Computed values

We ran r2SCAN on NbP [Fm-3m] and found that its electronic DOS in a window of about ±0.2 eV centered on the Fermi energy is 0.761 states/eV per atom.
We ran MACE-MPA-0 (machine-learned potential) on Ni7Co2Fe2Cu [P-4m2] (applied [110]–[001] shear of +3.38%) and found that its E_strained − E_unstrained is 5.245 meV per atom and its τ is 4.443 GPa.
We ran PBE+U on VZnK2O4 [Cmc21] and found that its V/N is 17.7 A^3/atom.
When AlB5As6 [Amm2] is calculated with rev-vdW-DF2 (remark: doubtful: it includes the strain energy of another functional's geometry), the formation energy from the elements is 0.47 eV/atom.
We ran r2SCAN on VTiHf2N4 [P4mm] (under 2 GPa pressure) and found that its volume change is -0.720 %.
We ran MACE-MPA-0 (machine-learned potential) on K2SeBr6 [Fm-3m] (under 1 GPa pressure) and found that its V/N is 32.5 A^3/atom. When K2SeBr6 (Fm-3m) at ambient pressure is measured, the volume is 30.91 Å³/atom (diffraction).
When rock-salt CsBr [Fm-3m] is calculated with HSE06@PBE, the computed energy band gap is 5.57 eV. Measurements on CsBr (CsCl type, Pm-3m) find a band gap of 7.3 eV (mostly low-temperature values).
When VNbO4 [Cmmm] is calculated with r2SCAN+rVV10, the total magnetic moment per atom is 0.33 μ_B/atom.
We ran r2SCAN on Cu2As2O7 [C2/m] (remark: not the ground state) and found that its largest on-site spin moment is 0.709 μB.
We ran PBE on ZnO [F-43m] (+5.4% shear strain between [001] and [110]) and found that its direction-averaged hole mass mh (harmonic mean) is 0.411 m_e. Measurements on unstrained ZnO (wurtzite, P63mc) find a hole mass of 0.59 m_e.
When B1 PbTe is calculated with LDA, the V/N is 32.1 A^3/atom. Experiment gives it a volume of 33.61 Å³/atom (298 K, diffraction).
We ran PBE on YScO3 [P3m1] and found that its V/N is 12.6 A^3/atom.
We ran r2SCAN on NiPdSi2 [Pmn21] ((010) plane strained biaxially by -3.6%) and found that its electronic DOS in a window of about ±0.2 eV centered on the Fermi energy is 0.267 states/eV per atom.
When 2H-WSe2 (under 6 GPa pressure) is calculated with LDA, the V/N is 18.2 A^3/atom. In experiments on WSe2 (P63/mmc) at ambient pressure, the volume is 20.26 Å³/atom (diffraction).
When anatase (TiO2) ((001) plane strained biaxially by -1.5%) is calculated with CHGNet 0.3.0+D3(BJ) (machine-learned potential), the E_strained − E_unstrained is 3.888 meV per atom and the direction-averaged in-plane stress σip (positive for tension) is -3.493 GPa.
We ran mBJ on AlB2N2P [Cm] ((001) plane strained biaxially by +1%) and found that its computed energy band gap is 1.41 eV.
When Ti2ZrHfN4 [Pmmm] is calculated with PBEsol, the formation energy from the elements is -1.86 eV/atom.
When Ti2ZrHfSe8 [C222] is calculated with r2SCAN, the V/N is 25.0 A^3/atom.
When Ni4PtCoFe2 [Pmmm] is calculated with SevenNet-0 (machine-learned potential), the formation energy from the elements is -0.04 eV/atom.
When ZnMnO2 [Pmc21] is calculated with rigid-ion Morse (force field) (remark: without LO-TO splitting), the highest Γ-point phonon frequency is 621 cm^-1.
When SnPbI4 [R-3m] ((0001) plane strained biaxially by +0.5%) is calculated with optB88-vdW, the V/N is 44.0 A^3/atom.
We ran PET-OMAD-S (machine-learned potential) on AlB4P5 [Cm] (remark: doubtful: the cell isn't fully relaxed; without LO-TO splitting) and found that its highest Γ-point phonon frequency is 753 cm^-1.
We ran LDA on Ti7Hf2 [Amm2] (under uniaxial strain of +2% in the [100] direction) and found that its a is 2.906 Å, its cell length b is 13.54 Å, its lattice parameter c is 7.861 Å, its density ρ is 7.433 g/cm3, its mean NN distance is 2.656 Å and its distance from hafnium to the closest atom in its first coordination shell is 2.590 Å.
We ran PBE on Ni2Ru [Fm-3m] and found that its total magnetic moment per atom is 1.09 μ_B/atom.